Calculated properties

LDA gives a neutral O interstitial in K2TaNbO6 [P4/mmm] (30-atom cell, from the pure elements) a formation enthalpy of 4.4 eV.
GGA-PBEsol predicts that cubic perovskite cesium cadmium fluoride has an a-axis lattice constant of 4.463 angstrom. In experiments on it, a = 4.465 Å (295 K, X-ray diffraction).
rSCAN gives GaSb-I (remark: doubtful: it includes the strain energy of another functional's geometry) an E$_f$ of -0.2 eV/atom. In experiments on it, the formation enthalpy is -44 kJ/mol (zincblende, 298 K).
GGA-PBE predicts that rhombohedral CuGaInO$_4$ [R3m, #160] has a theoretical band gap E$_g$ of 0.0 eV.
GGA-PBEsol predicts that the rhombohedral BaF$_2$I$_2$Sr(11-20) surface [R-3m, #166] (6.4 Å slab) has a nearest-neighbor distance averaged over all atoms of 2.832 angstrom, a z$_{max}$ − z$_{min}$ of the slab's atomic positions of 5.440 angstrom and a separation of the closest pair of atoms of 2.322 angstrom.
GGA-PBEsol gives the tetragonal BiIn(1 0 0) surface [P4/nmm, #129] (12.2 Å slab) a nearest-neighbor distance averaged over all atoms of 3.118 angstrom, a z$_{max}$ − z$_{min}$ of the slab's atomic positions of 9.710 angstrom and a separation of the closest pair of atoms of 3.082 angstrom.
GGA-PBEsol gives the tetragonal Al$_2$CoCu(1 1 0) surface [P4/mmm, #123] (4.0 Å slab) a surface energy per unit area of 1.8 J/m².
GGA-PBE gives the (010) surface of Sn3Te2 [P21/m] (6.0 Å film) a nearest-neighbor distance averaged over all atoms of 2.937 angstrom, a z$_{max}$ − z$_{min}$ of the slab's atomic positions of 4.251 angstrom and a separation of the closest pair of atoms of 2.888 angstrom.
PBE+D3(BJ) predicts that a 2D sheet of Bi2SSeTe [R3m] (3 layers thick) has a nearest-neighbor distance averaged over all atoms of 2.942 angstrom, a thickness between the outermost atoms of 26.11 angstrom and a mean interlayer d-spacing of 9.587 angstrom.
GGA-PBEsol gives a Ge dopant on a Si site (9-fold site) in tetragonal Si$_3$Ta$_5$ (Ge doping level: 8.33%) a near-Fermi-level density of states (DOS, window half-width ≈ 0.4 eV) of 0.370 states/eV per atom.
GGA-PBE predicts that the tetragonal FeNiSnZn(1 1 0) surface [P4mm, #99] (4.3 Å slab) has a surface energy per unit area of 0.7 J/m².
GGA-PBE predicts that MnP-type NiSi [Pnma, #62] has a cell volume per atom of 12 A^3/atom. As measured, NiSi (Pnma) has a volume of 12.15 Å³/atom (diffraction).
GGA-PBEsol gives a neutral O vacancy (site 4 of 5) in orthorhombic AlO$_6$Pb$_2$Ta [Pmm2, #25] (simulation box of 40 atoms) a mean outward NN displacement Δr around the defect of 0.062 angstrom and a maximum change in position of a host atom of 0.235 angstrom.
GGA-PBE predicts that trigonal ILiNiO$_6$ [P312, #149] has an elastic constant C$_{33}$ of 67.53 GPa, an elastic constant C$_{44}$ of 7.24 GPa and an isotropic Poisson ratio (VRH) of 0.307.
GGA-PBE predicts that a N dopant on an O site (site 3 of 3) in monoclinic GeO$_6$Si$_2$ [C2, #5] (N doping level: 2.78%) has a M$_{tot}$ per cell of 1 μB and a maximum local spin moment of 0.542 μB.
GGA-PBEsol predicts that the orthorhombic ordered CuIn$_{0.5}$Al$_{1.5}$(1 1 0) surface [Fmm2, #42] (6.5 Å slab) has a nearest-neighbor distance averaged over all atoms of 2.536 angstrom, a z$_{max}$ − z$_{min}$ of the slab's atomic positions of 5.219 angstrom and a separation of the closest pair of atoms of 2.452 angstrom.
PET-OMat-S (machine-learned potential) predicts that the (11-20) surface of NaAgClBr [R3m] (8.3 Å film) has a surface energy per unit area of 0.2 J/m².
GGA-PBE predicts that an Al dopant on a Sb site in rhombohedral Bi$_3$Pt$_2$Sb [R-3, #148] (1 of 4 replaced) (remark: doubtful: it includes the strain energy of another functional's geometry) has a ΔE$_{sub}$ of 0.5 eV.
MACE-MPA-0 (machine-learned potential) gives an Ir dopant on a Pd site in rhombohedral Br$_6$CaPd [R-3, #148] (1 of 4 replaced) a ΔE$_{sub}$ of -0.2 eV.
GGA-PBEsol predicts that hexagonal CoGa$_3$Hf$_3$Zn$_2$ [P-6, #174] (remark: doubtful: the cell and its end members may not have kept one structure) has an energy relative to the composition-weighted average of HfCoGa and HfZnGa in their P-62m forms of 2.865 meV atom⁻¹.
GGA-PBEsol predicts that a (110) surface slab of Al$_2$CoIr (~8 Å thick, outermost Al replaced by Ti) has a near-Fermi-level density of states (DOS, window half-width ≈ 0.2 eV) of 0.788 states/eV per atom.
PET-OMat-S (machine-learned potential) gives a two-dimensional structure of rhombohedral BiInSnTe$_4$ [R3m, #160] (layer count 1) (remark: doubtful: it includes the strain energy of another functional's geometry) an E$_f$ of -0.3 eV/atom.
GGA-PBEsol gives tetragonal Co$_2$Sb$_2$TiZr [P-4m2, #115] a directional harmonic mean hole mass ⟨1/m$_h$*⟩⁻¹ of 1.155 m₀ and an energy relative to the composition-weighted average of TiCoSb and ZrCoSb in their F-43m forms of 17.94 meV atom⁻¹.
HSE06@PBE predicts that the monoclinic HNaO(0 1 0) surface [P2$_1$/m, #11] (5.1 Å slab) has a theoretical band gap E$_g$ of 4.1 eV.
PET-OMat-S (machine-learned potential) gives a neutral Ti vacancy in tetragonal C$_2$NbTi [P4/mmm, #123] (32-atom supercell, elemental reference states) a formation enthalpy of 6.0 eV.
r2SCAN+rVV10 predicts that orthorhombic PdPt$_3$S$_4$ [Fmmm, #69] has an electron effective mass of 0.80 m₀.
PBE0@PBE gives a sheet of 4H-SnS2 [P63mc] (1 layer) a theoretical band gap E$_g$ of 3.1 eV. When bulk SnS2 (4-layer polytype, P63mc) is measured, the band gap is 2.22 eV (optical absorption).
revPBE predicts that the rhombohedral Cu$_3$Mg(11-20) surface [R-3m, #166] (4.1 Å slab) has a near-Fermi-level density of states (DOS, window half-width ≈ 0.2 eV) of 0.315 states/eV per atom.
WC gives the B1 FRb(0 0 1) surface (11.2 Å slab) (remark: doubtful: it includes the strain energy of another functional's geometry) a surface energy per unit area of 0.1 J/m².
GGA-PBE predicts that neutral interstitial O in D019 Co$_3$W [P6$_3$/mmc, #194] (simulation box of 24 atoms) has a maximum change in position of a host atom of 0.317 angstrom.
GGA-PBEsol predicts that the monoclinic ordered GeS$_{0.5}$Te$_{0.5}$(0 1 0) surface [Cm, #8] (17.9 Å slab) has an E$_{vac}$ − E$_{VBM}$ of 4.7 eV.
GGA-PBEsol gives rhombohedral N$_7$Sc$_5$Y$_2$ [R-3m, #166] an a-axis lattice constant of 3.243 angstrom and a lattice parameter c of 55.59 angstrom.